TiRu2Ge (P4/mmm, #123); GAM; C44 153.1 GPa; ν_H 0.233; longitudinal acoustic velocity (polycrystalline average) 6.529 km s⁻¹; polycrystalline transverse sound velocity 3.850 km s⁻¹; Debye temperature Θ_D from the average sound velocity 529.0 K; vs expt.: TiRu2Ge (Fm-3m): Debye temperature 487 K (polycrystal, calorimetric, low-temperature heat capacity)
CsAlTe2 (I4/mcm, #140); PET-MAD-S 1.6 (machine-learned potential); C44 9.75 GPa; ν_H 0.256; longitudinal acoustic velocity (polycrystalline average) 2.704 km s⁻¹; polycrystalline transverse sound velocity 1.549 km s⁻¹; Debye temperature Θ_D from the average sound velocity 152.9 K
TiPd2In (Fm-3m); DFT-PBEsol; C44 70.37 GPa; orientationally averaged unscreened plasma frequency 3.620 eV; bulk resistivity × MFP, directional mean 12.05 10⁻¹⁶ Ω m²; ν_H 0.411
Cu2InAlTe4 (I-4, #82); PET-OMat-S+D3(BJ) (machine-learned potential); C44 28.11 GPa; ν_H 0.334; longitudinal acoustic velocity (polycrystalline average) 3.740 km s⁻¹; polycrystalline transverse sound velocity 1.867 km s⁻¹; Debye temperature Θ_D from the average sound velocity 204.7 K
InTi2Mo (P4/mmm); PET-OMat-S (machine-learned potential); C44 59.96 GPa; ν_H 0.285; longitudinal acoustic velocity (polycrystalline average) 5.237 km s⁻¹; polycrystalline transverse sound velocity 2.873 km s⁻¹; Debye temperature Θ_D from the average sound velocity 366.1 K
AgCu2Sn4 (R-3m); DFT-PBEsol; C44 31.58 GPa; ν_H 0.355; longitudinal acoustic velocity (polycrystalline average) 3.740 km s⁻¹; polycrystalline transverse sound velocity 1.772 km s⁻¹; Debye temperature Θ_D from the average sound velocity 215.6 K
chalcopyrite BeSiAs2; PET-OMAD-S (machine-learned potential); C44 66.44 GPa; ν_H 0.224; longitudinal acoustic velocity (polycrystalline average) 5.930 km s⁻¹; polycrystalline transverse sound velocity 3.538 km s⁻¹; Debye temperature Θ_D from the average sound velocity 438.4 K
CdIn2GeO6 (R-3, #148); PET-MAD-S 1.6 (machine-learned potential); C44 58.25 GPa; ν_H 0.293; longitudinal acoustic velocity (polycrystalline average) 5.987 km s⁻¹; polycrystalline transverse sound velocity 3.240 km s⁻¹; Debye temperature Θ_D from the average sound velocity 469.2 K
TaTiW2 (Fm-3m, #225); DFT-PBEsol; C44 72.58 GPa; orientationally averaged unscreened plasma frequency 8.274 eV; bulk resistivity × MFP, directional mean 4.668 10⁻¹⁶ Ω m²; ν_H 0.364; longitudinal acoustic velocity (polycrystalline average) 4.598 km s⁻¹; polycrystalline transverse sound velocity 2.126 km s⁻¹
Li2SrS2 (P-3m1); PET-OMat-S (machine-learned potential); C44 33.95 GPa; ν_H 0.209; longitudinal acoustic velocity (polycrystalline average) 5.662 km s⁻¹; polycrystalline transverse sound velocity 3.435 km s⁻¹; Debye temperature Θ_D from the average sound velocity 412.5 K
CoGa2 (P4/mmm, #123); MACE-MPA-0 (machine-learned potential); C44 53.47 GPa; ν_H 0.280; longitudinal acoustic velocity (polycrystalline average) 5.325 km s⁻¹; polycrystalline transverse sound velocity 2.943 km s⁻¹; Debye temperature Θ_D from the average sound velocity 397.8 K
TaAs (I41md, #109); PET-OMAD-S (machine-learned potential); C44 89.49 GPa; ν_H 0.283; longitudinal acoustic velocity (polycrystalline average) 4.912 km s⁻¹; polycrystalline transverse sound velocity 2.704 km s⁻¹; Debye temperature Θ_D from the average sound velocity 348.4 K
VIn2F4 (I4/mmm, #139); DFT-PBEsol; C44 -2.06 GPa; maximum local spin moment 1.531 Bohr magnetons
Ga5P4Sb (R3m, #160); PET-OMat-S (machine-learned potential); C44 37.06 GPa; ν_H 0.244; estimated Vickers hardness (empirical correlation) 6.054 GPa; longitudinal acoustic velocity (polycrystalline average) 5.195 km s⁻¹; polycrystalline transverse sound velocity 3.025 km s⁻¹; Debye temperature Θ_D from the average sound velocity 353.8 K
LaRuBiO6 (P312); MACE-MPA-0 (machine-learned potential); C44 38.39 GPa; ν_H 0.359; longitudinal acoustic velocity (polycrystalline average) 4.769 km s⁻¹; polycrystalline transverse sound velocity 2.239 km s⁻¹; Debye temperature Θ_D from the average sound velocity 303.3 K
La2CSe (P63/mmc); DFT-PBEsol; C44 47.01 GPa; ν_H 0.282; longitudinal acoustic velocity (polycrystalline average) 4.691 km s⁻¹; polycrystalline transverse sound velocity 2.583 km s⁻¹; Debye temperature Θ_D from the average sound velocity 296.8 K